DFT results

- monoclinic KYAg8 (C2/m): DFT-PBE D(E) averaged from about 0.2 eV below to about 0.2 eV above E_F 0.339 states/eV per atom
- tetragonal BaSrTi2O6 (BST50) (P4mm): SCAN computed band gap 2.21 eV; vs lab value: Ba0.5Sr0.5TiO3 (alloy, Pm-3m): optical gap = 3.2 eV (film, spin-coated at 8000 rpm on Si, annealed at 850 C, Tauc plot from reflectance)
- rhombohedral ordered HgS0.5Se0.5 (R3m): DFT-r2SCAN G_VRH 13.52 GPa, modulus of elasticity (Hill average) 37.38 GPa, elastic tensor component C11 76.28 GPa, elastic tensor component C12 43.28 GPa, elastic tensor component C13 39.18 GPa, elastic tensor component C33 82.66 GPa
- half-Heusler MgCuBi: optB86b-vdW E_form -0.13 eV/atom
- trigonal MoReS2Se2 (P3m1): r²SCAN+rVV10 D(E) averaged from about 0.2 eV below to about 0.2 eV above E_F 0.505 states/eV per atom
- orthorhombic NbMo3S8 (Imm2), -1% biaxial strain in the (001) plane: PBE+D3(BJ) strain energy 1.980 meV atom⁻¹, half-trace of the in-plane stress tensor (compression negative) -1.575 GPa
- monoclinic KCr3O8 (C2/m), spins ferromagnetic: rSCAN net spin moment 0.25 μB per atom
- hexagonal CaAgAs (P6_3/mmc), +2% uniaxial strain along [11-20]: DFT-PBEsol strain energy 2.467 meV atom⁻¹, uniaxial stress σ (positive in tension) 2.017 GPa
- tetragonal Sr2ZrTiO6 (P4/mmm): DFT-PBEsol volume 13.0 A^3/atom
- rhombohedral Mg5Zn3SSe7 (R3m): PET-OMat-S (machine-learned potential) elastic tensor component C44 15.66 GPa
- rhombohedral Li2TaNbO6 (R-3): DFT-r2SCAN E_form -2.85 eV/atom
- cubic Pb2SrIrO6 (Fm-3m), at 12 GPa: DFT (LDA) D(E) averaged from about 0.2 eV below to about 0.2 eV above E_F 0.517 states/eV per atom
- orthorhombic ordered Si0.25Ge0.75O2 (Immm): DFT-PBEsol volume 9.0 A^3/atom
- monoclinic CsRbGe2Br6 (Pm): DFT-r2SCAN electron band mass 0.63 m_e
- monoclinic CaLaCu4Ge4 (C2/m): DFT-r2SCAN D(E) averaged from about 0.2 eV below to about 0.2 eV above E_F 0.316 states/eV per atom
- trigonal TaWMoAs3 (P3m1): revTPSS D(E) averaged from about 0.2 eV below to about 0.2 eV above E_F 0.496 states/eV per atom
- rock-salt niobium nitride: rev-vdW-DF2 volume 10.7 A^3/atom; vs lab value: volume = 10.57 Å³/atom (diffraction)
- rhombohedral ordered Ge0.25Si0.75 (R3m), +2% biaxial strain in the (0001) plane: DFT-PBEsol (remark: doubtful) strain energy 10.19 meV atom⁻¹
- Mg2SnGeO6 (R3): rigid-ion Morse (force field) volume 10.7 A^3/atom
- orthorhombic MgCd2Zn3O6 (C222): PBEsol+D3 electron band mass 0.12 m_e
- ZrMoN2 (R-3m): DFT-PBE E_form -0.94 eV/atom
- tetragonal Sr2HfRuO6 (I4/m), +2.25% shear strain between [110] and [001]: DFT-PBE largest local magnetic moment (spin contribution) 1.401 Bohr magnetons
- cubic ordered InAs0.75P0.25 (P-43m), +2.4% biaxial strain in the (001) plane: PET-OMat-S (machine-learned potential) (remark: without LO-TO splitting) ω_max(Γ) 269 cm-1
- AuSbSSe (R3m), at 3 GPa: PBE+D3 electron band mass 0.23 m_e